Calculated properties

| Compound | Space group | System | Functional | Remark | Computed band gap Eg [eV] | observed |
|---|---|---|---|---|---|---|
| TaH2 | - | film, in (111) orientation,, ~10 Å thick, outermost H replaced by Cl | HSE12 | - | 0.00 | - |
| Ga3NiIr2Ti3 | No. 189 | - | optB86b-vdW | - | 0.00 | - |
| (11-20) Ga4MgSr surface | No. 187 | 6.6 Å thick | HISS | - | 0.00 | - |
| Ba4Ti3SnS12 | I4mm | - | HSE06 | - | 0.66 | - |
| (10-10) Rh3ZrGe2 surface | No. 194 | 3.7 Å thick | PBEsol | - | 0.00 | - |
| Cu2ZrTe3 | C2/m | (001) surface, 7.1 Å film | BEEF-vdW | - | 0.00 | - |
| VHf3Ta4C6 | No. 1 | - | PBEsol | - | 0.00 | - |
| AlInN2 | P4/mmm | - | HSE06 | - | 2.42 | Al0.5In0.5N (alloy, wurtzite, P63mc): optical gap 2.56 eV (film, sputtered on sapphire, degenerate n-type 10^20-10^21 cm-3, Burstein-Moss shifted) |
| ordered Sc2LiAl1.5Ga0.5 | No. 38 | - | PBEsol | - | 0.00 | - |
| (3 1 1) alpha-Sn surface | - | H-terminated 9.9 Å slab | SCAN+rVV10 | - | 0.60 | bulk Sn (Fd-3m): band gap 0 eV (at an unstated temperature) |
| (1 0 0) BiTl5Te4 surface | No. 12 | 9.6 Å thick | HISS | - | 0.99 | - |
| Ni2Pt | - | film, in (010) orientation,, ~11 Å thick, outermost Ni replaced by Co | HISS | - | 0.00 | - |
| CuAuRb2Te2 | - | film, in (100) orientation,, thickness ≈ 8 Å, indices referred to the ordered cell, Tl substituted for the outermost Rb | HSE06 | - | 0.98 | - |
| SnFe3Ge | - | film, in (10-11) orientation,, thickness ≈ 8 Å, indices referred to the ordered cell, Os substituted for the outermost Fe | mBEEF | - | 0.00 | - |
| CuPd2Mg | - | film, in (110) orientation,, roughly 11 angstroms thick | vdW-DF | - | 0.00 | - |
| (11-20) Ni2Co3Fe surface | No. 156 | 3.7 Å thick | PBEsol+DMFT | - | 0.00 | - |
| (0 1 0) SnMgSr surface | No. 62 | 7.3 Å thick | r²SCAN | doubtful: the gap is so narrow that the bands may be crossed or inverted | 0.12 | - |
| (10-10) KFrI2 surface | No. 166 | 9.0 Å thick | r²SCAN | - | 3.09 | - |
| (11-20) Ta3AsP2 surface | No. 187 | 5.0 Å thick | HISS | - | 0.00 | - |
| (0001) Pt3IrSb8 surface | No. 148 | 11.2 Å thick | HSE06 | - | 0.00 | - |
| Cd3Pb4TeS2Se4 | No. 8 | - | HSE06 | doubtful: the cells may differ in a second way, such as a distortion that only some of them made, so their differences needn't come from the stated change | 1.00 | - |
| CoPdSb2 | P-3m1 | (10-10) surface, 17.1 Å film | HISS | - | 0.00 | - |
| CuPt2 | - | film, in (0001) orientation,, roughly 13 angstroms thick | HSE06 | - | 0.00 | - |
| (11-20) Al4NP3 surface | No. 160 | 9.2 Å thick | HISS | - | 2.12 | - |